Calculated properties

Experimentally, VCoSb (F-43m) has a saturation moment per atom of 0.06 μB (C1b, annealed at 850 C, weak itinerant ferromagnet, static magnetization). At the GGA-PBE level, VCoSb (F-43m) shows a magnetic moment per atom of 0.33 μB per atom.
At the r2SCAN+rVV10 level, KNa(NO3)2 (R-3) shows a bulk elastic modulus of 28 GPa.
At the r²SCAN level, lithium mercury sulfide (Li6Hg2S5) (No. 42) shows a magnetic moment per atom of 0.00 μB per atom.
Experimentally, MgSnO3 (phase not stated) has an optical gap of 3.38 eV (film, direct allowed, spray-deposited from 1:1 Mg:Sn solution, annealed at 500 C, Tauc plot). At the DD-r2SCANH with spin-orbit coupling level, ilmenite-type MgSnO3 (R-3) shows a calculated VBM–CBM gap of 6.08 eV.
At the r²SCAN level, MgO2H2(O2) (No. 14) shows a calculated VBM–CBM gap of 3.80 eV.
Experimentally, Li2MoO4 (R-3) has a formation enthalpy of -1520 kJ/mol (298.15 K, National Bureau of Standards evaluation of thermochemical measurements). At the GGA-PBE level, Li2MoO4 (I-42d) shows an E_form of -2.18 eV/atom.
At the GGA-PBE level, the Zr-Ta-Os-Ir compound ZrTaOs2Ir4 (No. 139) shows a mass density of 19.16 g cm⁻³, an energy relative to the most stable decomposition products of 57 meV atom⁻¹, a cohesion energy of 8.07 eV/atom and a DOS(E_F) of 0.77 per eV per atom.
At the r²SCAN level, the Co-Ni-Rh compound Co2NiRh (No. 82) shows a V/N of 11.7 Å3/atom.
According to HSE, copper iron fluoride (CuFeF6) (No. 148) has a maximum atomic magnetic moment μ_max of 4.07 μ_B, a saturation magnetization of 0.35 T and an energy of the lowest non-ferromagnetic order relative to the ferromagnetic state of 64 meV per magnetic atom.
At the GGA-PBE level, potassium scandium oxide (K3Sc5O9) (No. 164) shows a magnetic moment per atom of 0.00 μB per atom.
According to r²SCAN, Li2HgO2 (R-3m) has a G-modulus of 22 GPa and an elastic modulus of 60 GPa.
According to r²SCAN, BaNi2MnO6 (P312) has a V/N of 13.0 Å3/atom.
At the r²SCAN level, lithium copper magnesium fluoride (LiCuMgF6) (No. 163) shows a V/N of 10.0 Å3/atom.
Measurements on Na2RuO4 (P21/c) find a volume of 12.79 Å³/atom (diffraction). At the r²SCAN level, sodium ruthenium oxide (Na2RuO4) (No. 227) shows a V/N of 13.2 Å3/atom.
At the r2SCAN+rVV10 level, Cs2CuIr(CN)6 (No. 225) shows a V/N of 18.9 Å3/atom.
According to r²SCAN, scandium rhodium platinum germanide (Sc2RhPtGe2) (No. 62) has a magnetic moment per atom of 0.00 μB per atom.
At the r²SCAN level, CsAgF2 (P4/mmm) shows a mass density of 4.68 g cm⁻³, an energy relative to the most stable decomposition products of 74 meV atom⁻¹ and a cohesion energy of 3.30 eV/atom.
According to r2SCAN+U fit to orders, beryllium chromium oxide (Be2CrO3) (No. 131) (transition: Néel) has a Curie-Weiss temperature from energy mapping of -1831 K and a magnon bandwidth from energy mapping of 286 meV.
According to r2SCAN+rVV10, thallium copper gold telluride (Tl2CuAuTe2) (No. 31) has a mass density of 9.83 g cm⁻³, an energy relative to the most stable decomposition products of 37 meV atom⁻¹ and a cohesion energy of 3.13 eV/atom.
At the GGA-PBE level, barium gadolinium hydride (Ba2Gd3H13) (No. 1) shows a calculated minimum direct band gap of 1.91 eV.
At the r2SCAN0 level, cesium calcium magnesium fluoride (Cs2CaMgF6) (No. 225) shows a V/N of 16.1 Å3/atom.
According to GGA-PBE, sodium aluminum hydride (NaAlH4) (No. 2) has a G-modulus of 3 GPa and an elastic modulus of 7 GPa.
According to r²SCAN, iron arsenide (Fe3As) (No. 139) has a maximum atomic magnetic moment μ_max of 2.88 μ_B, a saturation magnetization of 1.91 T, a spin polarization ratio at the Fermi energy (absolute value) of 60 % and an energy of the lowest non-ferromagnetic order relative to the ferromagnetic state of 84 meV per magnetic atom.
In experiments on YS (Fm-3m), the density is 4.92 g/cm³ (cubic). According to r²SCAN, B1 YS has a mass density of 4.76 g cm⁻³, a cohesion energy of 5.80 eV/atom and a DOS(E_F) of 0.448 per eV per atom.